At the PET-OMat-S (machine-learned potential) level, Zn6HfSrGe3 [P-6, No. 174] ((0001) plane strained biaxially by -0.8%) shows an average volume per atom of 18.3 A^3/atom.
At the LDA level, a nanosheet of germanium monoselenide (ε_biax = +3.2% in plane) shows a harmonic mean of the directional hole effective masses of 0.225 m_e, a total energy per atom referenced to zero strain of 16.61 meV per atom and a mean in-plane stress (σ_xx + σ_yy)/2 (negative in compression) of 1.980 N/m.
At the PBEsol level, Ti2NbHfSi4 [Pmmm, No. 47] ((001) plane strained biaxially by +1%) shows a mean density of states in a window of roughly ±0.2 eV centred on E_F of 0.573 states/eV per atom, a total energy per atom referenced to zero strain of 1.418 meV per atom and a ⟨σ_∥⟩ (tension positive) of 1.504 GPa.
According to LDA, K2ClI [R-3m, No. 166] (remark: without LO-TO splitting) has a top zone-centre optical mode of 151 1/cm.
According to PBEsol, In2RuLi [Fm-3m, No. 225] (+4.5% (110) biaxial strain, out-of-plane dimension fixed) (remark: without LO-TO splitting) has a top zone-centre optical mode of 332 1/cm.
At the PET-OMAD-S (machine-learned potential) level, In5Sb4Bi [I-4m2] (remark: without LO-TO splitting) shows a top zone-centre optical mode of 177 1/cm.
According to r2SCAN, BiSeCl [Pnma] has a computed band gap E_g of 1.94 eV.
At the PBE level, VTaN2 [P-6, No. 174] (ε_[0001] = +0.75%, uniaxial) shows a lattice parameter a of 5.086 Å, a lattice parameter c of 5.637 Å, a ρ of 10.25 g cm⁻³, an average nearest-neighbor distance ⟨d_NN⟩ of 2.048 Å, a minimum distance from N to its nearest neighbors of 2.021 Å and a distance from nitrogen to the furthest atom in its first coordination sphere of 2.132 Å.
According to PBE+D3(BJ), a nanosheet of GaIn5Se6 (remark: doubtful) has an ionization potential of 5.98 eV.
At the PBEsol level, wurtzite lithium bromide [P63mc, No. 186] (ε_[1-100] = -3%, uniaxial) shows a frequency of the lowest Γ-point optical mode (negative values denote imaginary frequencies) of 37.36 1/cm, a ⟨ε_∞⟩ of 2.857 and a directionally averaged long-wavelength refractive index of 1.690. As measured, unstrained LiBr (Fm-3m) has an electronic permittivity of 3.2 (from n squared) and a refractive index of 1.784 (at 589 nm, 298 K).
At the PBE0@PBE level, NaNbN2 [R-3m] (-1% uniaxial strain along [1-100]) shows a computed band gap E_g of 2.64 eV.
At the PET-MAD-S 1.6+D3(BJ) (machine-learned potential) level, Ba3Cd2As4 [C2/m] (-1.2% uniaxial strain along [010]) shows an average volume per atom of 29.1 A^3/atom. In the lab, unstrained Ba3Cd2As4 (C2/m) shows a volume of 29.56 Å³/atom (296 K, diffraction).
According to HSE06@PBE, MoW3S2Se6 [P3m1, No. 156] has a computed band gap E_g of 1.07 eV.
According to MACE-MPA-0+D3(BJ) (machine-learned potential), In8Te2Se5S [Pm, No. 6] has a frequency of the lowest Γ-point optical mode (negative values denote imaginary frequencies) of 15.51 1/cm.
At the LDA level, In2PSb [P3m1] (at 4 GPa) shows an average volume per atom of 27.1 A^3/atom.
According to PET-OMat-S (machine-learned potential), SnIn4Ag5 [Cm, No. 8] (remark: doubtful: it relaxed to a cell whose proportions differ from the given one's by over 8%) has a bulk modulus K of 52 GPa.